Within DFT-PBEsol, MnPt3Ni4 in P4/mmm (ε_biax = +1% in the (001) plane, all other strains zero) (remark: not the ground state) is found to have a calculated electronic band gap of 0.0 eV. Within LAK, PtZr3S6Se2 in R-3m (uniaxially strained by -0.8% along [0001]) is found to have a calculated electronic band gap of 0.6 eV. Within RS-DDH, CClN in I4mm (at a pressure of 1.5 GPa) is found to have a calculated electronic band gap of 8.8 eV. Within rVV10, TaTi2S2Se4 in Cm is found to have a calculated electronic band gap of 0.0 eV. Within DFT-HSE06, LaCoPb6 in P4/mmm is found to have a calculated electronic band gap of 0.0 eV. MgMoO4 in C2/c was studied in HISS, where its calculated electronic band gap equals 4.9 eV. Experiment gives MgMoO4 (C2/m) a band gap of 4.97 eV (single crystal, optical absorption edge). 87R-silicon carbide was studied in DFT-r2SCAN, where its calculated electronic band gap equals 2.4 eV. As measured, SiC (phase not stated) has a band gap of 2.86 eV (indirect). Within AK13, SnGe2SSe5 in Cm (under biaxial strain of +0.8% in the (001) plane) is found to have a calculated electronic band gap of 1.0 eV. lead titanate in R-3c was studied in M08-SO, where its calculated electronic band gap equals 6.0 eV. UPt2P2 in P4/nmm was studied in DFT-HSE06, where its calculated electronic band gap equals 0.0 eV. Within DFT-HSE06, Ba2CaRuSe6 in I4/m (under biaxial strain of -2.4% in the (001) plane) is found to have a calculated electronic band gap of 1.1 eV. Al5N3P2 in I4/mmm was studied in DFT-HSE06, where its calculated electronic band gap equals 0.0 eV. Within DFT-HSE06, Sn4SiCGe4 in P1 is found to have a calculated electronic band gap of 0.4 eV. NiTa2Cl12 in P-1 was studied in DFT-r2SCAN, where its calculated electronic band gap equals 2.2 eV. beta-oxygen in R-3m (under biaxial strain of -2% in the (0001) plane) was studied in r2SCAN+D3(BJ), where its calculated electronic band gap equals 2.2 eV. NaInCr2O8 in C2/m was studied in DFT-HSE06, where its calculated electronic band gap equals 3.8 eV. Si3GeC4 in Cm (Cm order with 42% unlike pairs) was studied in DFT-r2SCAN, where its calculated electronic band gap equals 2.4 eV. LiCuAg3Zn4 in Imm2 (under biaxial strain of +0.5% in the (010) plane) was studied in DFT-HSE06, where its calculated electronic band gap equals 0.0 eV. Within DFT (LDA), ScRuZn5 in P4/mmm (under biaxial strain of -2.4% in the (001) plane) is found to have a calculated electronic band gap of 0.0 eV. Sc3N in R-3c (under biaxial strain of -1.5% in the (10-10) plane) was studied in vdW-DF3-opt2, where its calculated electronic band gap equals 0.0 eV. Within HISS, TaRuCoGa in F-43m (under biaxial strain of -1% in the (111) plane) is found to have a calculated electronic band gap of 0.0 eV. Cs2MnF4 in Fmmm was studied in DFT-HSE06, where its calculated electronic band gap equals 5.2 eV. Within PBEsol+U, cesium cobalt trichloride in P63/mmc (remark: doubtful) is found to have a calculated electronic band gap of 1.6 eV. Y3Sc3Al2N8 in R3m (uniaxially strained by +1.5% along [1-100]) was studied in HISS, where its calculated electronic band gap equals 1.6 eV.